Calculated properties

Calculations on ScInGa₂O₆ in P3̄m1, #164 with PBEsol yield an ε(0) of 18.0. Measurements on unstrained CsI (Pm-3m) find a static permittivity of 6.31 (298 K, at 1.6 kHz). Calculations on cubic caesium iodide ((110) in-plane biaxial strain of -3.6%, no out-of-plane cell relaxation) with PBE yield an ε(0) of 7.5. Calculations on Cs₂NaAlCl₆ in Fm3̄m, #225 with PBEsol yield an ε(0) of 7.4. With PBEsol, we obtain for ordered Cd₀.₅Zn₀.₅S₀.₇₅Se₀.₂₅ in P3m1, #156 (remark: doubtful) an ε(0) of 9.8. With PBE+D3(BJ)-ATM, we obtain for Ag₃NbSe₄ in P4̄3m, #215 an ε(0) of 6.4. Calculations on ordered Hf₀.₅Ti₀.₅SSe in C2, #5 with PBEsol yield an ε(0) of 9.8. Calculations on rutile zinc difluoride with PBE+U yield an ε(0) of 7.8. When Ca3WO6 (P21/c) at ambient pressure is measured, the static permittivity is 15.3 (polycrystal, microwave dielectric measurement). With PBEsol, we obtain for tricalcium tungstate in R3̄, #148 (pressurized to 4 GPa) an ε(0) of 12.8. Measurements on LaLuO3 (perovskite, Pnma) find a static permittivity of 22 (single crystal). With PBEsol, we obtain for LaLuO3 in P21/m an ε(0) of 20.9. With PBEsol, we obtain for zircon-type thorium orthogermanate (ε_[100] = -1%, uniaxial) an ε(0) of 14.2. With PBEsol, we obtain for thallium(I) hexafluorosilicate in Fm3̄m, #225 ((111) in-plane biaxial strain of -2%) (remark: doubtful) an ε(0) of 13.7. Calculations on NaMgSb in P4/nmm (-1.2% biaxial strain in the (001) plane) with PBE (remark: doubtful) yield an ε(0) of 17.3.